First-principles data

| Compound | Space group | Case | Theory | Remark | Result | expt. |
|---|---|---|---|---|---|---|
| W2CuCS2 | P3m1, No. 156 | - | TPSS | - | E_form -0.1 eV/atom | - |
| TiNb2N3 | P63mc, No. 186 | - | DFT (PBEsol) | without LO-TO splitting | ω_max(Γ) 613 cm⁻¹ | - |
| PbZn4Te5 | Imm2, No. 44 | - | SG4 | - | me* 0.64 mₑ | - |
| PdSi | Pm-3m, No. 221 | - | DFT (r2SCAN) | - | volume per atom 14 Å³/atom | PdSi (Pnma): volume = 14.65 Å³/atom (diffraction) |
| Sr2Y2NaAgSe6 | Amm2, No. 38 | - | hybrid DFT (HSE06) | - | volume per atom 26 Å³/atom | - |
| Sc2Al2GeO8 | C2/m, No. 12 | - | rigid-ion Morse (force field) | doubtful: the cell and its end members may not have kept one structure | energy relative to the composition-weighted average of Al4GeO8 and Sc4GeO8 in their C2/m forms 109.8 meV per atom | - |
| TaNi | P4/nmm, No. 129 | - | SCAN | doubtful: it includes the strain energy of another functional's geometry | E_form -0.2 eV/atom | - |
| GaAl5SbAs5 | P3m1 | -4.5% biaxial strain in the (0001) plane, other dimensions held | GW (G₀W₀@HSE06) | - | calculated minimum direct band gap 1.675 eV | - |
| SrCaAuSb | F-43m, No. 216 | - | DFT (PBEsol) | - | compression modulus 47 GPa | - |
| Al2PSb | Cm, No. 8 | keeping the Ga2PSb lattice | PET-OMAD-S (machine-learned potential) | without LO-TO splitting | ω_max(Γ) 427 cm⁻¹ | - |
| Cs5F4Cl | C2/m | - | rMS-RPBEl | - | calculated energy gap 6.1 eV | - |
| CoNi2 | I4/mmm, No. 139 | (001)-plane biaxial strain: -0.5% | mBEEF | - | volume per atom 10 Å³/atom | - |
| Hf2ZrIn | P4/mmm, No. 123 | - | optB88-vdW | - | DOS near EF (about ±0.2 eV) 0.853 states/eV per atom; average vF 3.645 10⁵ m/s | - |
| Rh2Sb | Fm-3m | - | DFT (PBEsol) | - | elastic constant C44 52.64 GPa; Voigt-Reuss-Hill Poisson ratio ν_VRH 0.358; polycrystalline longitudinal elastic wave velocity vl 5.019 km s⁻¹; polycrystalline shear wave velocity 2.359 km s⁻¹; Debye temperature from elastic wave velocities 303.5 K | - |
| NaLiSrSiO4 | I-4 | -1% biaxial strain in the (001) plane | evGW0@r2SCAN | - | calculated energy gap 7.6 eV | - |
| Rb2LiBi | Cmcm, No. 63 | (001)-plane biaxial strain: -1% | vdW-DF-C09 | - | lowest zone-center optical phonon frequency (negative if imaginary) 41.63 cm⁻¹ | - |